compound	space group	case	experiment	method	remark	result
Sr2MgMoO6	I4/m	+1.2% uniaxial strain along [100]	unstrained Sr2MgMoO6 (P-1): volume = 12.27 Å³/atom (diffraction)	PET-OMat-S (machine-learned potential)	-	V/N 13 Å3/atom
C15 TaV2	Fd-3m	-3% biaxial strain in the (001) plane	-	GGA-PBEsol	-	mean density of states in a window of roughly ±0.2 eV centred on E_F 1.123 states/eV per atom; strain energy E_s 21.40 meV/atom; average in-plane stress (tensile positive) -8.872 GPa
GaAlP2	#156	-	-	GGA-PBEsol	-	V/N 20 Å3/atom
CdSnO2	P4mm	-	-	PBE+D3(BJ)	doubtful	c 4.326 angstrom
SnSe	#63	-0.5% uniaxial strain along [100]	unstrained SnSe (orthorhombic layered Pmcn, Pnma): smallest direct gap = 1.05 eV (300 K, polarised white-light reflection/transmission)	HSE06@PBE	-	calculated E_g (direct) 0.763 eV
Al4PAsSb2	#8	-	-	PBE+D3(BJ)	-	minimum optical phonon frequency ω_min at the Γ point (imaginary modes negative) 55.99 cm-1
CoBr2	-	two-dimensional crystal	-	GGA-PBEsol	-	average in-plane Young's modulus of the sheet 19.50 N/m; largest local magnetic moment (spin contribution) 2.362 μB
Ge2SeTe	#11	+1.2% shear strain between [010] and [100]	-	DFT-LDA	-	calculated band gap 0.0 eV
Sn5Ge3Si2	#8	+1% biaxial strain in the (001) plane	-	GGA-PBE	-	longest Sn bond length in the first coordination shell 2.870 angstrom; strain component in the direction normal to (001) -0.673 %
Pb3Se2Te	Immm	-0.8% uniaxial strain along [010]	-	GGA-PBE	-	calculated E_g (direct) 0.406 eV
h-WO3	#191	-	WO3 (phase not stated): Debye temperature = 380 K (1 to 55 K, calorimetric, heat capacity)	GGA-PBEsol	-	C33 602.7 GPa; C44 59.44 GPa; Poisson's ratio (Hill) 0.241; isotropic aggregate V_P 7.320 km s⁻¹; isotropic aggregate V_S 4.273 km s⁻¹; Debye temperature from elastic constants 571.3 K
CaLi5	#191	-	-	DFT-LDA	-	minimum optical phonon frequency ω_min at the Γ point (imaginary modes negative) 16.17 cm-1
Lu2ScAlO6	#148	R-3 order with 73% unlike pairs	-	GGA-PBEsol	-	a-axis lattice constant 5.435 angstrom; c 13.13 angstrom; crystallographic density D_x 7.681 g/cm³; mean distance to the closest neighbouring atom 1.980 angstrom
In2PF	#129	-	-	GGA-PBEsol	-	formation energy -0.8 eV/atom
TiYAl2O6	#155	-	-	GGA-PBE	-	mean density of states in a window of roughly ±0.2 eV centred on E_F 0.266 states/eV per atom; spin polarization near the Fermi level 100 %; largest local magnetic moment (spin contribution) 1.090 μB
ScLuO3	#167	-	-	HSE06+D3(BJ)-ATM	-	calculated E_g (direct) 4.752 eV